Simulation summary

| compound | space group | case | theory | remark | result | lab value |
|---|---|---|---|---|---|---|
| δ-WN | P-6m2 | - | r²SCAN | - | density of states within about 0.2 eV of the Fermi level 0.493 states/eV per atom; mean Fermi velocity 7.291 10⁵ m/s | - |
| titanium molybdenum rhenium sulfide (TiMo2ReS8) | P3m1, trigonal | +1% (0001) biaxial strain | PBE+D3(BJ) | - | calculated band gap 0.00 eV | - |
| indium gallium antimonide (In2GaSb3) | P3m1, trigonal | - | PET-OMAD-S (machine-learned potential) | - | formation energy -0.07 eV per atom | - |
| simple cubic elemental bismuth | Pm-3m, cubic | - | rSCAN | - | volume 34.5 Å³ per atom | Bi (R-3m): volume 35.38 Å³/atom (diffraction) |
| MoO3 (molybdic oxide) | - | nanosheet, under an in-plane biaxial strain of +1% | PBEsol | doubtful | calculated smallest direct gap 2.678 eV | - |
| vanadium niobium oxide (VNbO4) | Pbcn, orthorhombic | - | SCAN | doubtful: it includes the strain energy of another functional's geometry | formation energy -2.89 eV per atom | - |
| InB3N2As2 | P3m1, trigonal | - | GFN1-xTB (tight binding) | - | density of states within about 0.2 eV of the Fermi level 0.198 states/eV per atom | - |
| Nb3MoS2Se6 | P3m1, trigonal | - | rev-vdW-DF2 | - | volume 21.0 Å³ per atom | - |